Simulation summary

Calculations on the (101) face of LaCo2As2 (I4/mmm) (3.8-Å-thick slab) with DFT-PBE yield a work function of 4.5 eV.
With DFT-PBE, we obtain for a (110)-oriented film of CoSi (thickness ~10 Å, Ni replacing the outermost Co atoms) a work function of 4.7 eV.
With PET-MAD-S 1.6 (machine-learned potential), we obtain for the (100) face of TiSi (Cmmm) (10.9-Å-thick slab) a surface energy of 1.7 J/m2.
With DFT-PBEsol, we obtain for a neutral sodium antisite on the tungsten site (Na_W) in cubic Na2WO4 (56-atom host supercell, chemical potentials taken from the elemental phases) a formation energy of 15.8 eV.
With revPBE, we obtain for MgAl (R-3m) a density of states within about 0.2 eV of the Fermi level of 0.416 states/eV per atom and a mean Fermi velocity of 11.78 10⁵ m/s.
With DFT-PBE, we obtain for the (010) face of In2AlP2Sb (Imm2) (8.5-Å-thick slab) a theoretical band gap of 0.6 eV.
Calculations on the (10-11) face of hcp Y (13.6-Å-thick slab) with DFT-PBE yield a density of states within about 0.2 eV of the Fermi level of 2.133 states/eV per atom.
With PET-OMAD-S (machine-learned potential), we obtain for the (110) face of double perovskite Cs2AgInF6 (Fm-3m) (12.7-Å-thick slab) a surface energy of 0.3 J/m2.
Calculations on the (10-10) face of RhCo (R-3m) (6.1-Å-thick slab) with DFT (r2SCAN) (remark: doubtful: it includes the strain energy of another functional's geometry) yield a surface energy of 2.3 J/m2.
With PBE+D3(BJ), we obtain for a sheet of WMoS3Se (Cm) (1 layer) (remark: doubtful) an electron affinity of 4.2 eV.
With PBE+D3(BJ), we obtain for CeLaTe6 (Amm2) (remark: doubtful) a density of states within about 0.2 eV of the Fermi level of 0.757 states/eV per atom and a spin polarisation near the Fermi level of 64.55 %.
Calculations on a neutral aluminum-site vacancy (V_Al) in In5Al2N7 (C2) (28 atoms per supercell) with DFT-PBEsol yield a mean outward shift of the defect site's first shell of neighbours of 0.311 Å and a largest shift of a host atom of 0.391 Å.
With DFT-PBEsol, we obtain for In8RuP6As3 (Cm) (close dopant pair) a theoretical gap between filled and empty levels of 0.000 eV.
With PBE+D3(BJ), we obtain for a two-dimensional structure of WMoS2Te2 (Cm) (3-layer slab) (remark: doubtful) a work function of 3.2 eV.
Calculations on a (111) film of In (about 10 Å thick, with Sr for the outermost In) with DFT (LDA) yield a work function of 2.6 eV.
With hybrid DFT (HSE06), we obtain for InAl4GaAs6 (P3m1) (remark: doubtful: it includes the strain energy of another functional's geometry) an energy of mixing from InGa5As6 and InAl5As6 in the P3m1 structure of 0.312 meV/atom.
With DFT-PBE, we obtain for the (100) face of orthorhombic MgGeN2 (13.7-Å-thick slab) an ionization energy of 4.8 eV.
With DFT-PBE, we obtain for the (11-20) surface of CoAg (P-6m2) (4.1 Å film) a net magnetic moment of 0.9 μB/atom.
Calculations on zirconium-site niobium (Nb_Zr) in ZrSe2 (P2_1/c) (doped with 25% niobium) with DFT (r2SCAN) yield a net spin moment of the cell of 1 μB and a largest spin moment on one atom of 0.652 μB.
With DFT (LDA), we obtain for the (110) face of B2 CoFe (Pm-3m) (9.9-Å-thick slab) a work function of 4.9 eV.
With PET-OMat-S (machine-learned potential), we obtain for La substituting for Ac in Ac2ZnPb (Fm-3m) (1 in 16) a substitution energy of -0.1 eV.
Calculations on a neutral Sn-on-Si antisite in GeSiCSn (R3m) (28-atom cell) with DFT-PBE yield a density of states within about 0.4 eV of the Fermi level of 0.069 states/eV per atom.
With MACE-MPA-0+D3(BJ) (machine-learned potential), we obtain for GaAl3As4 (Cc) a volume of 23 Å³/atom.
With DFT (LDA), we obtain for the (010) surface of Si2CGe (Cm) (5.2 Å film) a density of states within about 0.2 eV of the Fermi level of 0.401 states/eV per atom.
With DFT-PBEsol, we obtain for the (100) surface of BaZn2P2 (I4/mmm) (5.9 Å film) a density of states within about 0.2 eV of the Fermi level of 0.126 states/eV per atom.
Calculations on a sheet of VS2 (P-3m1) (3 layers) with PBE+D3(BJ) yield a density of states within about 0.2 eV of the Fermi level of 0.693 states/eV per atom.
With DFT-PBEsol, we obtain for a neutral native nitrogen interstitial (N_i) in GeSi2N4 (P2_1/m) (28-atom host supercell, chemical potentials taken from the elemental phases) a formation energy of 4.8 eV.
With DFT (r2SCAN), we obtain for VTaC2 (P4/mmm) a lowest optical phonon at the zone centre (negative if imaginary) of 199.2 cm⁻¹.
With PBE+D3(BJ), we obtain for Zr2Sn2SSe7 (Cm) a volume of 25 Å³/atom.
Experiment gives IrO2 (P42/mnm) a volume of 10.68 Å³/atom (diffraction). With DFT-PBEsol, we obtain for rutile IrO2 a volume of 11 Å³/atom.
Calculations on the (11-20) surface of BAlNP (R3m) (9.5 Å film) with SCAN (remark: doubtful: it includes the strain energy of another functional's geometry) yield a surface energy of 1.6 J/m2.
Calculations on BaPtSb (P-6m2) with DFT-PBE (remark: doubtful) yield a density of states within about 0.4 eV of the Fermi level of 0.574 states/eV per atom.